DFT results

Within r2SCAN, cubic SrOsCdH6 [F-43m] is found to have an atomic volume of 10.6 Å3/atom.
Measurements on CuBe (Pm-3m) find a volume of 9.82 Å³/atom (diffraction). cubic CuBe [Pm-3m] was studied in PBE, where its atomic volume equals 9.8 Å3/atom.
Within r2SCAN, Li2BeSiS4 [P-42m] is found to have an atomic volume of 17.6 Å3/atom.
Within r2SCAN+rVV10, orthorhombic Rb2GeBr2Cl2 [Fmm2] is found to have an atomic volume of 33.1 Å3/atom.
Hf2Cd [I4/mmm] was studied in r2SCAN, where its atomic volume equals 21.6 Å3/atom.
Within r2SCAN, tetragonal Lu2RhIr [P4/mmm] is found to have an atomic volume of 18.5 Å3/atom.
Within r2SCAN, CuC4N3 [Fdd2] is found to have an atomic volume of 22.0 Å3/atom.
Within r2SCAN+rVV10, CaHSI [Ima2] is found to have an atomic volume of 27.8 Å3/atom.
Pa2Ga [I4/mcm] was studied in PBE, where its atomic volume equals 23.4 Å3/atom.
Within r2SCAN, BeAl2S4 [I-42m] is found to have an atomic volume of 19.2 Å3/atom.
Within r2SCAN+rVV10, Ca2P [R-3m] is found to have an atomic volume of 34.6 Å3/atom.
Within r2SCAN+rVV10, monoclinic NaBeSnF7 [P2_1/c] is found to have an atomic volume of 16.3 Å3/atom.
AgSbSe2 [R-3m] was studied in r2SCAN, where its atomic volume equals 23.9 Å3/atom.
Within r2SCAN, tetragonal LiI3 [P4_2/m] is found to have an atomic volume of 45.3 Å3/atom.
Within r2SCAN, tetragonal Ca3HgC2 [P4/mmm] is found to have an atomic volume of 22.8 Å3/atom.
In experiments on KNb3O8 (Cmcm), the volume is 14.91 Å³/atom (diffraction). orthorhombic potassium triniobate (KNb3O8) [Cmcm] was studied in r2SCAN, where its atomic volume equals 15.1 Å3/atom.